DFT (r2SCAN) predicts that orthorhombic ZnSiP2 (Pna2_1, orthorhombic) (-0.75% strain applied along the [100] axis) has a volume of 18.8 Å³ per atom. SevenNet-l3i5 (machine-learned potential) gives rhombohedral ZnIrBr6 (R-3, rhombohedral) a volume of 26.1 Å³ per atom. r2SCAN+D3(BJ) predicts that Hf2NbS5Te (Cm) (-0.5% uniaxial strain along [100]) has a volume of 22.6 Å³ per atom. hybrid DFT (HSE06) predicts that monoclinic SrZn2PbTe4 (P2/m, monoclinic) has a volume of 29.6 Å³ per atom. DFT (PBEsol) gives orthorhombic VSnS3Se (Ima2, orthorhombic) ((001) plane strained biaxially by +1%) a volume of 22.1 Å³ per atom. PET-MAD-S 1.6 (machine-learned potential) gives tetragonal CoZn6Pd (P4/mmm, tetragonal) (at 5 gigapascals) a volume of 12.6 Å³ per atom. DFT (r2SCAN) gives tetragonal Ba4In (I4/m, tetragonal) a volume of 54.5 Å³ per atom. hybrid DFT (HSE06) predicts that hexagonal VNi7 (P-6m2, hexagonal) has a volume of 10.6 Å³ per atom. DFT (r2SCAN) gives orthorhombic Pt5Al6 (Immm, orthorhombic) a volume of 15.1 Å³ per atom. DFT (PBEsol) gives orthorhombic Ta3AgAu (Fmm2, orthorhombic) (I4mm-ordered) a volume of 17.2 Å³ per atom. rev-vdW-DF2 gives Ir2TeSeF2 (P3m1) (P3m1 order with 25% unlike pairs) a volume of 17.5 Å³ per atom. DFT (PBEsol) predicts that BiTlF6 (Fm-3m) (+1.2% uniaxial strain along [001]) has a volume of 21.6 Å³ per atom. PET-OMat-S (machine-learned potential) predicts that tetragonal ScMnRh2 (P4/mmm, tetragonal) has a volume of 15.3 Å³ per atom. rVV10 predicts that fcc Ar (Fm-3m, cubic) has a volume of 34.3 Å³ per atom. WC predicts that hexagonal Mn2Cu3Ge (P6_3/mmc, hexagonal) (remark: not the ground state) has a volume of 12.9 Å³ per atom. r2SCAN+D3(BJ) gives monoclinic GeH3BCl5AsSi (P2_1/m, monoclinic) (at 1 gigapascals) a volume of 22.1 Å³ per atom. hybrid DFT (HSE06) predicts that orthorhombic W2Nb (Cmcm, orthorhombic) has a volume of 16.4 Å³ per atom. DFT-LDA predicts that tetragonal Sc2FeIn (P4/mmm, tetragonal) has a volume of 17.4 Å³ per atom. PET-OMat-S (machine-learned potential) predicts that monoclinic Ni2V2O7 (C2/c, monoclinic) (remark: not the ground state) has a volume of 13.9 Å³ per atom. In the lab, Ni2V2O7 (P21/c) shows a volume of 11.33 Å³/atom (diffraction). PET-OMAD-S (machine-learned potential) predicts that orthorhombic MgHg2Zn3Te6 (Pmm2, orthorhombic) (at 4 gigapascals) has a volume of 28.7 Å³ per atom. DFT (PBEsol) predicts that TiCo4Al3 (I4/mmm) has a volume of 11.7 Å³ per atom. r2SCAN+D3(BJ) gives monoclinic TaW2S6 (Cm, monoclinic) a volume of 18.3 Å³ per atom. PET-OMAD-S (machine-learned potential) predicts that hexagonal Ta4CdC3 (P6_3/mmc, hexagonal) has a volume of 13.1 Å³ per atom. DFT-LDA gives triclinic ZnSnGePAs (P1, triclinic) ((001) plane strained biaxially by +1%) a volume of 21.2 Å³ per atom. GAM gives ScIn3AlN5 (Imm2) a volume of 14.8 Å³ per atom. DFT (r2SCAN) gives rhombohedral ZnPbO3 (R32, rhombohedral) (R32 atomic arrangement with 57% mixed pairs) a volume of 12.3 Å³ per atom. DFT (r2SCAN) gives In7Te (Fm-3m) (-1.6% uniaxial strain along [111]) (remark: doubtful: the k-mesh, or the interpolation on it, may be too coarse) a volume of 27.6 Å³ per atom. hybrid DFT (HSE06) predicts that monoclinic ZnNbVO6 (Cm, monoclinic) (-1% strain applied along the [100] axis) has a volume of 11.7 Å³ per atom. CHGNet 0.3.0+D3(BJ) (machine-learned potential) gives wadsleyite (Mg2SiO4) (at 5 gigapascals) a volume of 9.3 Å³ per atom. Experimentally, Mg2SiO4 (Imma) at ambient pressure has a volume of 9.61 Å³/atom (diffraction). DFT (r2SCAN) gives SnGe2C3Si2 (P1) (-1.2% biaxial strain in the (001) plane) a volume of 14.1 Å³ per atom. DFT (PBEsol) predicts that orthorhombic Ba2CdSe3 (Pnma, orthorhombic) has a volume of 30.3 Å³ per atom. Measurements on Ba2CdSe3 (Pnma) find a volume of 30.79 Å³/atom (diffraction). DFT-LDA predicts that α-Li3Sb ((0001) plane strained biaxially by +2.4%) has a volume of 19.2 Å³ per atom. When unstrained Li3Sb (P63/mmc) is measured, the volume is 19.88 Å³/atom (diffraction).